Computed values

## Fe3CoPt4Ag4 in Pmm2
WC results
DOS within ~0.4 eV of E_F: 0.904 states/eV per atom
spin polarization ratio near the Fermi energy: -62.74 %
largest on-site spin moment: 3.187 μ_B

## Cs2LiSbI6 in Fm-3m
DFT (PBEsol) results
calculated E_g (direct): 2.135 eV

## CsRbPb2I6 in P4/mmm
PET-OMAD-S (machine-learned potential) results
minimum optical phonon frequency ω_min at the Γ point (imaginary modes negative): -30.55 cm⁻¹

## Sr3Zr2NbO9 in P-3m1, +1.5% uniaxial strain along [11-20]
DFT (PBE) results
calculated VBM–CBM gap: 0.00 eV

## CsBaBr3 in Pnma
HSE06@PBE results
calculated VBM–CBM gap: 5.63 eV

## CoPt3Ni2 in C2/m, -1.5% (001) biaxial strain
DFT (PBEsol) results
magnetic moment per atom: 0.68 μB per atom

## MgPb in Pmma, (001) biaxial strain, ε_∥ = +3%, ε_⊥ = 0
DFT (r2SCAN) results
remark: without LO-TO splitting
highest optical phonon frequency at Γ: 149 cm⁻¹

## BaTaO3 in Pm-3m, +1% biaxial strain in the (111) plane
r²SCAN+rVV10 results
V/N: 13.8 A^3/atom

## Na2NiO2 in I4/mmm
MACE-MPA-0 (machine-learned potential) results
remark: doubtful: it relaxed to a cell whose proportions differ from the given one's by over 8%
minimum optical phonon frequency ω_min at the Γ point (imaginary modes negative): 117.4 cm⁻¹

## Ba4Bi3 in I-43d
DFT (r2SCAN) results
unit cell dimension a: 10.67 angstrom
crystal density: 6.433 g/cc
nearest-neighbor distance averaged over all atoms: 3.572 angstrom
measured: a = 10.55 Å (single crystal, single-crystal X-ray diffraction)

## SiGe in C2/m
DFT (r2SCAN) results
unit cell dimension a: 17.09 angstrom
lattice parameter b: 3.925 angstrom
unit-cell parameter c: 7.841 angstrom
crystal density: 3.921 g/cc
nearest-neighbor distance averaged over all atoms: 2.384 angstrom
∠(a, c) of the conventional cell: 103.3 degrees

## Ni2Ti4O9F2 in C2/m
PBE+U results
unit cell dimension a: 15.43 angstrom
lattice parameter b: 3.704 angstrom
unit-cell parameter c: 10.95 angstrom
∠(a, c) of the conventional cell: 132.3 degrees

## κ-Fe3AlC, -0.75% (110) biaxial strain
DFT (PBEsol) results
crystal density: 6.807 g/cc
nearest-neighbor distance averaged over all atoms: 1.998 angstrom
min. Fe–1NN distance: 1.842 angstrom

## SrAl2ZrO6 in P4/mmm
rSCAN results
remark: doubtful: it includes the strain energy of another functional's geometry
heat of formation: -3.30 eV/atom

## Au3Cu3Sn5Sb in P3m1
MACE-MPA-0 (machine-learned potential) results
V/N: 21.7 A^3/atom

## Pt2CoCu9 in P4/mmm
MACE-MPA-0 (machine-learned potential) results
VRH shear modulus G: 56.45 GPa
VRH-averaged elastic modulus E: 150.4 GPa
C11: 187.8 GPa
C12: 130.4 GPa
C13: 131.8 GPa
C33: 183.8 GPa